First-principles data

In experiments on FePt (P4/mmm), the formation enthalpy is -46 kJ/mol (high-temperature direct synthesis calorimetry).
Task: estimate the PBE result for rhombohedral FePt (R-3m) (remark: doubtful: it includes the strain energy of another functional's geometry).
Answer: E_form -0.1 eV/atom

Q: What does PBE give for tetragonal TaBiCa2O6 (I4/m)?
A: The E_form is -2.4 eV/atom.

Q: What does vdW-DF-C09 give for PtCoOSe (R3m)?
A: The E_form is -0.3 eV/atom.

Q: What does r²SCAN give for TiGeO4 (Cmmm) (remark: doubtful: it includes the strain energy of another functional's geometry)?
A: The E_form is -2.5 eV/atom.

Task: estimate the AM05 result for Ni8In2Se (P4/mmm) (remark: doubtful: it includes the strain energy of another functional's geometry).
Answer: E_form -0.1 eV/atom

Task: estimate the MACE-MPA-0 (machine-learned potential) result for tetragonal VGeSi (P4mm).
Answer: E_form -0.3 eV/atom

Q: What does MACE-MPA-0 (machine-learned potential) give for cubic Pt2TiHg (Fm-3m)?
A: The E_form is -0.4 eV/atom.

Task: estimate the PBE result for monoclinic MnMgS2 (Cm) (remark: not the ground state).
Answer: E_form -0.9 eV/atom